DFT results

| crystal | symmetry | case | theory | result | lab value |
|---|---|---|---|---|---|
| B2 VRu | - | - | HSE | cell volume per atom 13 Å3/atom | volume 13.50 Å³/atom (diffraction) |
| Ta4V2N3 | #12 | - | GGA-PBEsol | speed of sound (longitudinal, polycrystalline) 6.096 km/s; polycrystalline shear wave velocity 3.337 km/s; Debye temperature derived from elastic moduli 481.6 K | - |
| Sr2SH2 | #139 | - | HSE | ρ 3.665 g cm⁻³; nearest-neighbor distance averaged over all atoms 2.586 Å; cell parameter a 3.851 Å; c-axis lattice parameter 12.79 Å; ⟨d_NN⟩ (Sr site, 4-fold coordination) 2.428 Å | - |
| TiTaCu | P4/nmm | on the lattice of TiWCu | GGA-PBEsol | calculated energy band gap 0.0 eV | - |